Formula  Symmetry  System  Method  Result  experiment
AmAt2·2H2O  C2/c  -  r²SCAN  magnetisation μ_0M 0.50 T  -
Fe1 Ni1 O8 Pa2  I-4  -  r²SCAN+U  magnetisation μ_0M 0.16 T  -
Al3 Ni1 Y8  P6_3mc  -  r²SCAN  total magnetic moment per atom 0.0 μB per atom  -
Ca2 Te6 Tl3 U1  C2/m  -  r²SCAN+rVV10  n(Te 5s) per atom summed over filled states 1.7; Te 5s-band center vs. VBM (occupied states) -10.32 eV; n(Te 5p) per atom summed over filled states 4.6; Te 5p-band center vs. VBM (occupied states) -1.77 eV  -
Ag3 Au4 Pt2  C2/m  -  r²SCAN  elastic stiffness constant C11 186 GPa; elastic stiffness constant C12 129 GPa; elastic stiffness constant C13 149 GPa; elastic stiffness constant C22 190 GPa; elastic stiffness constant C23 140 GPa; elastic stiffness constant C33 183 GPa  -
CrPt8Cu2  C2/m  -  r²SCAN  magnitude of the Cr spin magnetic moment with spin-orbit coupling 3.02 Bohr magnetons  -
Al1 Ca1 Mg1 Y1  F-43m  -  r²SCAN  mean Bader atomic volume of calcium 15.2 Å^3; mean Bader atomic volume of yttrium 21.8 Å^3; mean Bader atomic volume of magnesium 23.8 Å^3; mean Bader atomic volume of aluminum 43.9 Å^3  -
Cu1 Fr1 Se3 U1  Cmcm  -  r²SCAN+rVV10  effective mass of electrons 3.00 m0  -
Ga1 Nb5  Cmmm  -  r²SCAN  absorption cross section per particle volume (C_abs/V) for a small sphere immersed in water, 400 to 700 nm 12 μm²/μm³; absorption cross section per particle volume (C_abs/V) for a small sphere immersed in water, 700 to 1350 nm 3.6 μm²/μm³  -
TmAl  Pbcm  -  r²SCAN  ħω_p (intraband, unscreened) 2.46 eV; lowest bare plasma energy over all polarisations 1.87 eV; lowest plasmon energy 14.31 eV; −Re(ε)/Im(ε) at a wavelength of 633 nm 0.20; percentage of solar radiation absorbed by an opaque slab 41 %; daylight transmittance of a 10 nm film 25 %  -
Ba3 P4 Sn2  C2/c  -  r²SCAN+rVV10  m*_h,b 0.14 m0; m_h* (28° from c) 0.85 m0; hole effective mass m_h* at 2° to the [101] axis 2.2 m0  -
Ga2 In7 Sn2  C2/m  -  r²SCAN  ε″ (interband, 0.5 eV) 211; ε″ (interband, 0.75 eV) 136; ε″ (interband, 1 eV) 81; ε″ (interband, 1.25 eV) 52; ε″ (interband, 1.5 eV) 35; ε″ (interband, 2 eV) 18  -
K5PaO5  C2/m  -  r²SCAN  m_e* (DOS) 0.85 m0; effective density of states in the conduction band at 300 K 2e+19 cm⁻³; splitting between the lowest and second-lowest conduction bands 1.19 eV; effective hole mass 5.1 m0; hole density-of-states effective mass 6.5 m0; N_V (300 K) 4.2e+20 cm⁻³  -
Ag3 In1  I4/mmm  -  r²SCAN  mean Bader atomic volume of silver 18.3 Å^3; mean Bader atomic volume of indium 18.4 Å^3  -
Cs2 Se4 Sn1  C2/m  -  r²SCAN+rVV10  Se 4p-band center vs. VBM (occupied states) -1.92 eV  -
Mo1 Nb1 Rh6  P-6m2  -  r²SCAN  calculated band gap E_g 0.0 eV  -
Cr1 Ni3 O16 P4  Pm  -  HSE06  maximum absolute local magnetic moment on Cr (atomic-sphere integration) 1.84 Bohr magnetons; maximum absolute local magnetic moment on Ni (atomic-sphere integration) 1.67 Bohr magnetons; maximum absolute local magnetic moment on O (atomic-sphere integration) 0.15 Bohr magnetons  -
Ca3 Cd2 P4  C2/m  -  HSE06  calculated smallest valence-to-conduction band separation at the same k-point 0.26 eV; calculated E_g^SOC 0.22 eV; calculated lowest direct energy gap with spin–orbit effects 0.26 eV  -
TlAmTe2  R-3m  -  r²SCAN+rVV10  DOS at the Fermi level (SOC included) 0.73 per eV per atom  -
Au3 Ba2 Bi1 Ga4  P-4m2  -  r²SCAN  average volume per atom 24 Å3/atom  -
Ba3Pd2Pt7  R-3m  -  r²SCAN  shear modulus of elasticity 49.3 GPa; Young's modulus (Y) 131 GPa; Poisson's ratio σ 0.33; D_calc 13.6 g/cc; bulk modulus B 128 GPa; universal elastic anisotropy index 0.11  -
HfCrIr2  P4/mmm  193Ir Mössbauer spectrum  r²SCAN  chemical isomer shift of Ir relative to iridium metal 0.90 mm/s  -
Ca1 Cd1 K2 Sb2  P-4m2  -  r²SCAN+rVV10  V_zz(K) -0.55 ×10²¹ V/m²; η of the EFG at K 0.36; magnitude of the K quadrupole coupling constant 0.805 MHz; highest nuclear quadrupole resonance frequency of potassium 0.411 MHz; V_zz(Ca) -0.114 ×10²¹ V/m²; η of the EFG at Ca 0.00  -
Ni2 Si3 W1  Pmc2_1  -  r²SCAN  electronic DOS at the Fermi energy 0.21 per eV per atom  -
C2 K2 N2 Re3 Se5  P2_1/c  -  r²SCAN  n(K 3p) per atom summed over filled states 6.0; K 3p-band center vs. VBM (occupied states) -14.08 eV; n(Re 5d) per atom summed over filled states 5.6; Re 5d-band center vs. VBM (occupied states) -3.56 eV; n(C 2p) per atom summed over filled states 2.5; C 2p-band center vs. VBM (occupied states) -5.04 eV  -
Ba2InNpO6  Fm-3m  -  r²SCAN  m_e* (DOS) 7.1 m0; effective density of states in the conduction band at 300 K 4.7e+20 cm⁻³; energy of the next same-spin conduction band above the lowest conduction band 0.04 eV; effective hole mass 7.3 m0; hole density-of-states effective mass 6.3 m0; N_V (300 K) 4e+20 cm⁻³  -
Ca1 Pd9 Sr2  R-3m  -  r²SCAN  V_zz(Sr) 0.74 ×10²¹ V/m²; η of the EFG at Sr 0.00; magnitude of the Sr quadrupole coupling constant 5.47 MHz; highest nuclear quadrupole resonance frequency of strontium 0.911 MHz; V_zz(Ca) 3.05 ×10²¹ V/m²; η of the EFG at Ca 0.00  -
Ca2ScUO6  P21/c  -  r²SCAN+U  hull distance 0.0 meV atom⁻¹; D_calc 5.72 g/cc  -
C10H16O4  P-1  -  r²SCAN+rVV10  shear modulus of elasticity 7.8 GPa; Young's modulus (Y) 20.1 GPa; Poisson's ratio σ 0.29; D_calc 1.50 g/cc; bulk modulus B 14.6 GPa; universal elastic anisotropy index 0.82  -
La2ZnTiO6  R-3  -  r²SCAN  average volume per atom 12 Å3/atom  La2ZnTiO6 (P21/c): volume = 12.33 Å³/atom (diffraction)
C2 Fe1 N7 Sr6  P2_12_12  -  r²SCAN  mean Bader atomic volume of strontium 18.5 Å^3; mean Bader atomic volume of iron 23.0 Å^3; mean Bader atomic volume of carbon 6.3 Å^3; mean Bader atomic volume of nitrogen 19.1 Å^3  -
Ca4 Rh1 Sn8  Pmm2  -  r²SCAN  calculated E_g^SOC 0.00 eV  -